Computed values

Hf2Ti3NbN6 (space group C2/m); PET-MAD-S 1.6 (machine-learned potential); ΔH_f: -1.82 eV atom⁻¹
Cd3SnSe2Te2 (space group Pmmm); PBEsol; ΔH_f: -0.35 eV atom⁻¹
Cu2SnGeO6 (space group R3); r2SCAN; ΔH_f: -1.27 eV atom⁻¹
LaBiSc2O6 (space group P-3m1); MACE-MPA-0 (machine-learned potential); ΔH_f: -3.05 eV atom⁻¹
TiMoS4 (space group P-6m2); PBE+D3(BJ); ΔH_f: -1.13 eV atom⁻¹
HgZn5STe5 (space group P3m1); r2SCAN; ΔH_f: -0.51 eV atom⁻¹
WZrSeTe3 (space group P3m1); MS2 (remark: doubtful: it includes the strain energy of another functional's geometry); ΔH_f: -0.54 eV atom⁻¹
Eu3FeZn5 (space group R-3); PBE+U; ΔH_f: -0.06 eV atom⁻¹
SbPS4 (antimony thiophosphate) (space group P3m1); LDA (remark: doubtful: it includes the strain energy of another functional's geometry); ΔH_f: -0.15 eV atom⁻¹
LaLuSe3 (space group P21/m); PBE; ΔH_f: -1.88 eV atom⁻¹
Si2CGe (space group P3m1); r2SCAN+D3(BJ); ΔH_f: 0.33 eV atom⁻¹
VWCO (space group R3m); PBE; ΔH_f: -0.69 eV atom⁻¹
NaLaTi2O6 (sodium lanthanum titanate) (space group I-42m); r2SCAN; ΔH_f: -3.37 eV atom⁻¹
Zr2CS2 (space group I4/mmm); LDA; ΔH_f: -0.90 eV atom⁻¹
SnGe2SiO8 (space group Pmmm); MACE-MPA-0+D3(BJ) (machine-learned potential); ΔH_f: -2.07 eV atom⁻¹
Cu6SnSb (space group Pmm2); LDA (remark: doubtful: it includes the strain energy of another functional's geometry); ΔH_f: 0.07 eV atom⁻¹
ScAlO3 (scandium aluminate) (space group R3c); SevenNet-l3i5 (machine-learned potential); ΔH_f: -3.23 eV atom⁻¹
TeSnO4 (space group Cmmm); PBEsol; ΔH_f: -1.23 eV atom⁻¹
HfTiSi2 (space group P21/m); PBEsol+D3(BJ); ΔH_f: -0.95 eV atom⁻¹
Bi2SeTe2 (space group C2/m); PBE+D3(BJ); ΔH_f: -0.21 eV atom⁻¹ [experiment: Bi2SeTe2 (R-3m): formation enthalpy = -102 kJ/mol (at 298 K, by electromotive force measurements)]
InAu2Sb2 (space group I4/mmm); r2SCAN+SOC (remark: doubtful: it includes the strain energy of another functional's geometry); ΔH_f: 0.11 eV atom⁻¹
Cu2Pt (space group R32); vdW-DF; ΔH_f: -0.12 eV atom⁻¹
Nb2Si3C5 (space group P3m1); MACE-MPA-0 (machine-learned potential); ΔH_f: -0.08 eV atom⁻¹
BaSrTi2O6 (BST50) (space group P4/mmm); PBE (remark: doubtful: it includes the strain energy of another functional's geometry); ΔH_f: -3.11 eV atom⁻¹